Computed values

[LDA] AgAuAl2O4 (space group P-6m2, #187), under an applied pressure of 10 GPa: volume per atom = 10 Å3/atom
[PBEsol] NaRa2O6Br (space group Fm-3m, #225): volume per atom = 14 Å3/atom
[r²SCAN] YZrPSe (space group R3m): volume per atom = 21 Å3/atom
[HSE06+D3(BJ)] Ge3S5Se (space group Cm, #8): volume per atom = 19 Å3/atom
[HSE06] tetragonal lead titanate (space group P4mm, #99), biaxial ε∥ = +1.5%, (110) plane (remark: doubtful: it relaxed to a cell whose proportions differ from the given one's by over 8%): volume per atom = 14 Å3/atom; vs experimental value: unstrained PbTiO3 (P4mm): volume = 12.63 Å³/atom (diffraction)
[rVV10] HfSnSe4 (space group C2/m, #12): volume per atom = 27 Å3/atom
[revTPSS] Y2HfO3 (space group I4/mmm, #139): volume per atom = 13 Å3/atom
[HSE06] Al5NAs4 (space group Imm2, #44): volume per atom = 20 Å3/atom
[r²SCAN] MgAg2SnS4 (space group I-42m, #121): volume per atom = 24 Å3/atom
[EAM (force field)] Mo5W3 (space group P4/mmm): volume per atom = 16 Å3/atom
[PBEsol] InGaAl4P6 (space group P3m1, #156), biaxial ε∥ = -2%, (0001) plane: volume per atom = 21 Å3/atom
[PET-OMat-S (machine-learned potential)] Al4P3As (space group Amm2, #38): volume per atom = 22 Å3/atom